DFT results

crystal & symmetry & system & method & result & expt. \\
\hline
Ag3Pd on Pd(111) at 150 °C & - & - & RPBE adsorption energies and vibrations in a desorption rate by detailed balance & adsorbate desorption temperature 332 K & - \\
PbSnF6 & R-3 & - & r²SCAN & crystallographic density D_x 6.78 g/cc; cohesive energy 4.10 eV atom⁻¹ & - \\
anatase titanium dioxide & #141 & - & r²SCAN+rVV10 & volume 11.3 Å3/atom & volume 12.01 Å³/atom (diffraction) \\
Zn/H/1-layer Si/GaP(110) & - & - & PBEsol & log10 of the midgap density of states 13.61 per eV and cm²; work of separation (WoS) 0.197 J/m2 & - \\
Nb4VSn2Ge & #140 & - & r²SCAN & E_form -0.32 eV atom⁻¹ & - \\
Y2PoO2 & #139 & - & HSE06 & volume 19.7 Å3/atom & - \\
LaIrGa2Ge & #107 & - & r²SCAN & volume 20.1 Å3/atom & - \\
TaTc(110) surface & #221 & - & PBE & E_surf 2.95 J/m2 & - \\
Ac3SbSe3 & Cc & neutral Se vacancy & r²SCAN+rVV10 & change in net spin moment caused by a single vacancy 0.00 μB & - \\
Tl2Re3Se6 & #15 & - & r²SCANh & calculated band gap 1.70 eV & - \\
Na3Al2(PO4)3 & C2/c & gap: G0W0, wavelength: 193, thickness: 500 & G₀W₀@r²SCAN & calculated G0W0 band gap to which the spectrum is shifted 8.94 eV & - \\
Y2GeI2 & #160 & - & r²SCAN+rVV10 & crystallographic density D_x 5.07 g/cc; energy above the convex hull of competing phases 122 meV atom⁻¹; cohesive energy 4.45 eV atom⁻¹ & - \\